Simulation summary

Within HSE06+D3, Cs2(NO2)Cl [Pmm2] is found to have a calculated band-gap energy of 4.08 eV.

Cs2PoSeS [Imm2] was studied in HSE06, where its calculated band-gap energy equals 1.17 eV.

PbPO3F [P31, #144] was studied in HSE06, where its calculated band-gap energy equals 5.89 eV.

Sc2In4O9 [P-3c1] was studied in r2SCAN, where its calculated band-gap energy equals 3.06 eV.

Within HSE06, KTiO(BO3) [P3] is found to have a calculated band-gap energy of 4.79 eV.

Within HSE06, Tl2SeO3 [P321, #150] is found to have a calculated band-gap energy of 3.21 eV.

ZnMoO2Br4 [C2] was studied in HSE06, where its calculated band-gap energy equals 2.43 eV.

Within HSE06, Tm2O2Se [I4/mmm, #139] (remark: 4f levels left out) is found to have a calculated band-gap energy of 2.85 eV.

Within r2SCAN, Ca2MgPN [Pmm2] is found to have a calculated band-gap energy of 0.19 eV.

CsTl3I4 [Cmmm, #65] was studied in G0W0 with spin-orbit coupling, where its calculated band-gap energy equals 3.48 eV.

As measured, LuPO4 (I41/amd) has an optical gap of 8.6 eV (host exciton creation energy). zircon-type LuPO4 was studied in HSE06, where its calculated band-gap energy equals 8.03 eV.

Nb5SeS [I4mm, #107] was studied in r2SCAN, where its calculated band-gap energy equals 0.00 eV.

In the lab, As2O3 (phase not stated) shows a band gap of 4.0 eV (approximate value). As2O3 [Cc, #9] was studied in HSE06, where its calculated band-gap energy equals 5.08 eV.

Nb3SeBr7 [P3m1, #156] was studied in HSE06, where its calculated band-gap energy equals 1.55 eV.

RhAsSe [P213] was studied in GW (G₀W₀@r²SCAN), where its calculated band-gap energy equals 1.55 eV.

Cs3H2F [P4/mmm] was studied in HSE06, where its calculated band-gap energy equals 4.21 eV.